First-principles data

r²SCAN run on LaxCa1−xMg2Ni9 (x = 0.5) (#166), chemically disordered alloy finished: volume = 13.2 Å³/atom
r2SCAN+rVV10 run on HgxSr1−xSe (x = 0.971) (#216), chemically disordered alloy finished: volume = 29.3 Å³/atom
r²SCAN run on Mn2CrO5 (#2) finished: volume = 9.8 Å³/atom
r²SCAN run on Ti0.75V2.25B4 (#71), chemically disordered alloy finished: volume = 8.7 Å³/atom
r2SCAN+U run on LaVxY1−xO3 (x = 0.75) (#62), chemically disordered alloy finished: volume = 13.0 Å³/atom
r2SCAN+rVV10 run on Mo0.65Pt0.35S2 (R3m), random alloy (remark: The cell didn't keep the structure that is given, since its atoms moved up to 1.4 Å from their sites, so its values are those of a distorted form) finished: volume = 19.3 Å³/atom
r2SCAN+U run on Ag2Mn3V3O12 (C2/c) finished: volume = 12.4 Å³/atom
r²SCAN run on Co21Ge0.5W1.5B6 (#225), chemically disordered alloy finished: volume = 9.7 Å³/atom
r2SCAN+U run on Mn0.5Ca1.5SiO4 (Pnma), random alloy finished: volume = 13.2 Å³/atom
r²SCAN run on trigonal Cr5S6 finished: volume = 16.6 Å³/atom; vs lab value: volume 16.21 Å³/atom (diffraction)
r²SCAN run on TiHfCu (#139), chemically disordered alloy finished: volume = 16.9 Å³/atom
r²SCAN run on Sr4RuO6 (#167) finished: volume = 14.8 Å³/atom
r²SCAN run on Ge0.333Si2.667N4 (P63/m), random alloy finished: volume = 10.6 Å³/atom
r²SCAN run on Y6MoO12 (#148) finished: volume = 13.5 Å³/atom
r²SCAN run on Ta5Ge0.75Ga2.25 (#140), chemically disordered alloy finished: volume = 16.6 Å³/atom
r2SCAN+rVV10 run on CoFeTe4 (#10) finished: volume = 23.4 Å³/atom
r2SCAN+rVV10 run on Sn2Se3S (R-3m) finished: volume = 25.9 Å³/atom
r²SCAN run on NiIr2F9 (P321) finished: volume = 12.8 Å³/atom
r²SCAN run on cubic perovskite BaMoO3 (#221) finished: volume = 13.3 Å³/atom
r2SCAN+rVV10 run on ordered Mg0.5Zn0.5F2 (#12) finished: volume = 11.7 Å³/atom
r²SCAN run on tetragonal GeP (I4mm) finished: volume = 17.9 Å³/atom; vs lab value: GeP (C2/m): volume 20.75 Å³/atom (90 K, diffraction)
r²SCAN run on BaNi2P2 (#139) finished: volume = 18.4 Å³/atom
r²SCAN run on FePd1−xNix (x = 0.25) (#123), chemically disordered alloy finished: volume = 13.1 Å³/atom
r²SCAN run on Cr1.25W3.75Si3 (#140), chemically disordered alloy finished: volume = 13.9 Å³/atom
r²SCAN run on Ba(FexIr1−x)2P2 (x = 0.25) (#139), chemically disordered alloy finished: volume = 19.6 Å³/atom
r²SCAN run on CoNiAs6 (#12) finished: volume = 17.7 Å³/atom
r2SCAN+rVV10 run on PbxMg1−xS (x = 0.745) (#225), chemically disordered alloy finished: volume = 24.2 Å³/atom
r2SCAN+U run on MgNi2O4 (#88) finished: volume = 9.9 Å³/atom
r²SCAN run on CuGaxFe1−xS2 (x = 0.75) (#122), chemically disordered alloy finished: volume = 18.5 Å³/atom
r²SCAN run on PtxPd1−xS (x = 0.5) (#84), chemically disordered alloy finished: volume = 17.3 Å³/atom
r2SCAN+U run on CaMo0.75Fe0.25O3 (Pnma), random alloy (remark: One of its two starts of the spins gave no result, and may have been far lower, so its energies are only upper limits) finished: volume = 11.8 Å³/atom
r²SCAN run on Y0.238La0.762OF (P4/nmm), random alloy finished: volume = 15.5 Å³/atom